First-principles data

We ran r2SCAN+rVV10 on Ba₇In₂SbN₂ (space group Cmmm) and found that its magnetic moment is 0.08 μB per atom. When Hf₈C₃N₂ (space group C2/m) is calculated with r2SCAN meta-GGA, the shear modulus is 106 GPa, the Young's modulus is 267 GPa, the Poisson ratio is 0.26, the density is 12.9 g/cm³, the hydrostatic bulk modulus is 183 GPa and the universal anisotropy index is 0.51. We ran r2SCAN meta-GGA on RbPd₂H (space group Fd3̄m) and found that its formation energy is -0.20 eV per atom. We ran HSE06 hybrid DFT on Cu₂NbV₃(PO₄)₆ (space group P1) and found that its calculated band gap is 0.29 eV. We ran r2SCAN meta-GGA on CaNiGe₂ (space group Immm) and found that its states at the Fermi level per eV per atom of its element (Ca 3d) is 0.27, its states at the Fermi level per eV per atom of its element (Ni 3d) is 0.35, its states at the Fermi level per eV per atom of its element (Ge 4s) is 0.029 and its states at the Fermi level per eV per atom of its element (Ge 4p) is 0.29. We ran r2SCAN meta-GGA on Zr₂ZnAs (space group Amm2) and found that its mean interband ε2 from 800 to 2500 nm is 22. We ran r2SCAN meta-GGA on AuGe (space group P6₃/mmc) and found that its states at the Fermi level is 0.32 per eV per atom. We ran r2SCAN+rVV10 on In2S3 (space group P61) and found that its mean Bader basin volume (In) is 18.1 Å³ and its mean Bader basin volume (S) is 30.7 Å³. When C2H11N9O8 (space group Cc) is calculated with r2SCAN+rVV10, the volume is 8.7 Å³ per atom. Experimentally, C2H11N9O8 (Cc) has a volume of 9.11 Å³/atom (100 K, diffraction). When AgTaNbS₄ (space group P3m1) is calculated with r2SCAN+rVV10, the plasma frequency is 2.47 eV, the rms Fermi velocity is 3.51 ×10⁵ m/s, the resistivity times mean free path is 28.7 ×10⁻¹⁶ Ω m², the lowest plasma frequency is 0.47 eV, the highest plasma frequency is 3.00 eV and the resistivity times mean free path along best axis is 19.4 ×10⁻¹⁶ Ω m². We ran r2SCAN+rVV10 on PdSn₄Se₃ (space group Pm) and found that its unscreened plasma energy of free electrons is 3.49 eV, its least unscreened plasma energy over polarisations is 0.76 eV, its lowest plasmon is 15.67 eV, its sunlight absorbed by an opaque piece is 47 %, its daylight through a 10 nm film is 18 % and its width of hyperbolic range is 0.33 eV. We ran HSE06 hybrid DFT on Ca₃EuSb₂O (space group I4mm) and found that its calculated band gap is 0.92 eV. We ran r2SCAN+rVV10 on CsYbGaTe₃ (space group Cmcm) and found that its mean Bader charge (Cs) is 0.78 e, its mean Bader charge (Yb) is 1.52 e, its mean Bader charge (Ga) is 0.59 e and its mean Bader charge (Te) is -0.97 e. We ran r2SCAN meta-GGA on Ca₂Cu₆As₅ (space group I4/mmm) and found that its calculated band gap is 0.00 eV. When Mg₃ZrCd₄ (space group P4/mmm) is calculated with r2SCAN meta-GGA, the states at the Fermi level per eV per atom of its element (Zr 4d) is 1.12 and the states at the Fermi level per eV per atom of its element (Cd 4d) is 0.009. When CsGd2Ag3Se5 (space group Cmcm) is calculated with r2SCAN+rVV10, the bulk over shear modulus is 2.10, the longitudinal sound speed is 3.42 km/s, the transverse sound speed is 1.84 km/s, the mean sound speed is 2.06 km/s, the Debye temperature is 206 K and the minimum lattice thermal conductivity is 0.45 W/(m K).